DFT results

| Crystal | Space group | Case | observed | Method | Remark | Result |
|---|---|---|---|---|---|---|
| PdPbI6 | R-3m | +1.5% biaxial strain in the (0001) plane | - | r²SCAN-L | - | volume per atom 43.9 Å^3/atom |
| BaSiO3 | P212121 | +2.4% biaxial strain in the (001) plane, other dimensions held | - | LDA | - | calculated band gap 4.31 eV |
| HfNbSiGe | P2$_{1}$/m, #11 | - | - | r²SCAN | - | volume per atom 16.7 Å^3/atom |
| MgBe$_{3}$SeTe$_{3}$ | R3m, #160 | - | - | SG4 | - | direction-averaged hole mass m$_{h}$ (harmonic mean) 0.357 m₀ |
| SiSeS | Pbcm, #57 | Pbcm configuration, 33% heteroatomic pairs | - | rev-vdW-DF2 | doubtful: it relaxed to a cell whose proportions differ from the given one's by over 8% | volume per atom 25.8 Å^3/atom |
| Sc$_{3}$SiS$_{2}$ | Immm, #71 | +1% (001) biaxial strain, out-of-plane dimension fixed | - | PBEsol | - | electronic density of states near the Fermi level (within about 0.2 eV) 0.314 states/eV per atom; strain energy per atom 2.574 meV atom⁻¹; average of the two in-plane principal stresses (tension taken as positive) 2.240 GPa |
| Rb4Te3Se | Pm | - | - | M08-HX | - | calculated E$_{g}$ (direct) 3.967 eV |
| PdNb$_{2}$Se$_{6}$ | C2/m, #12 | -1.5% isotropic strain within the (100) plane | - | r²SCAN+D3(BJ) | - | volume per atom 21.5 Å^3/atom |
| TiNb$_{3}$S$_{4}$Se$_{4}$ | P3m1, #156 | - | - | r²SCAN+D3(BJ)-ATM | - | electronic density of states near the Fermi level (within about 0.4 eV) 0.369 states/eV per atom; electron spin polarization in an energy window around E$_{F}$ -38.07 %; maximum atom-resolved spin moment 0.546 μ_B |
| Y$_{6}$Sc$_{2}$CN | P4/mmm, #123 | - | - | HSE06 | doubtful: it includes the strain energy of another functional's geometry | formation energy from the elements -0.36 eV atom⁻¹ |
| NpNi$_{2}$ | R$\bar{3}$m, #166 | - | NpNi2 (Fd-3m): volume 14.90 Å³/atom (diffraction) | PBEsol | - | volume per atom 13.8 Å^3/atom |
| CIP | Pmmn, #59 | - | - | TASK | - | direction-averaged hole mass m$_{h}$ (harmonic mean) 2.156 m₀ |